First-principles data

ZrSnSe₄ (Imma, No. 74), (110) facet, slab thickness = 5.4 Å; RPBE (remark: doubtful: it includes the strain energy of another functional's geometry); specific surface energy 0.19 J/m²
InAlAsSb (R3m, No. 160), (11-20) facet, slab thickness = 4.4 Å; HSE03; CBM depth below vacuum 3.51 eV
In4Te2SeS (Pm); PBEsol+D3(BJ) (remark: doubtful: it includes the strain energy of another functional's geometry); formation energy -0.32 eV per atom
Mn₃Ga (P6₃/mmc, No. 194), (0001) facet, slab thickness = 8.1 Å; LDA; electron work function 5.10 eV
In₂Ga₄PAs₅ (Pm, No. 6); SevenNet-l3i5 (machine-learned potential); formation energy -0.31 eV per atom
Cu2O (Pn-3m), (111) surface, 7.3 Å film; HSE03; ionization potential (IP) 5.55 eV; vs experiment: ionisation energy = 5.78 eV ((111) face, 90 K, 6 eV laser photoemission)
MgZn₂S₂Se (P3m1, No. 156), arsenic substituting for selenium (AsSe), (0001) biaxial strain ε∥ = +1.5% (ordered-cell indexing), 1 of 4 sublattice sites; PW91 (remark: doubtful: it includes the strain energy of another functional's geometry); substitutional energy 2.01 eV
W2MoSi6 (C222), (001) surface, 19.8 Å film; r²SCAN; mean nearest-neighbor separation 2.519 Å; distance between the top and bottom atomic planes of the slab 17.71 Å; min. internuclear distance 2.434 Å
InGaAsSb (P3m1, No. 156), (11-20) facet, slab thickness = 8.7 Å; PW91; computed bandgap 0.93 eV
TiW₂HfSi₄ (Pmm2, No. 25), neutral titanium-on-hafnium antisite defect (TiHf), 32 atoms per supercell; LDA; average outward breathing displacement of the defect's nearest neighbours -0.038 Å; maximum displacement of a host atom from its unrelaxed position 0.060 Å
ScTaO4 (I-4m2), (100) surface, 7.8 Å film; GGA-PBEsol; ionization potential (IP) 7.10 eV
Nb₂S₃Se (P3m1, No. 156), neutral vacant niobium site (VNb) (next to 3 S and 3 Se), 24 atoms per supercell; PBE+D3(BJ); average outward breathing displacement of the defect's nearest neighbours 0.041 Å; maximum displacement of a host atom from its unrelaxed position 0.178 Å